formula; space group; case; theory; total magnetic moment per atom [Bohr magnetons per atom]; lab value
MnFe2Co; Pmmm; -; PBE; 2.02; -
NiAu; C2/m; -3% biaxial strain in the (100) plane; PBEsol; 0.16; -
CrHfCN; P4/mmm; -; r2SCAN; 0.64; -
Fe5Co2Pt2Ni; P4/mmm; ε_[110] = +1%, uniaxial; r2SCAN; 1.97; -
Ba6MnCo3O12; C2; -; PBE+U; 0.27; -
Gd3Au3Sb4; I-43d; -; PBE+U; 0.00; -
Cr2SbTe; P-6m2; -; r²SCAN+rVV10; 1.75; -
BaCoOSe; Cmcm; -; PBEsol; 0.74; -
face-centered cubic cobalt; -; -; PBE; 1.65; saturation moment per atom = 1.751 μB (β)
Lu2CrAl3; P6_3/mmc; -; PBE; 0.46; -
stannite Cu2MnSnS4; I-42m; -; PBE; 0.61; saturation moment per atom = 0.5875 μB (in a saturating field, 1.4 K, vibrating-sample magnetometry)
La2ScFeO6; R-3; under an applied pressure of 10 GPa; PBEsol+U; 0.50; -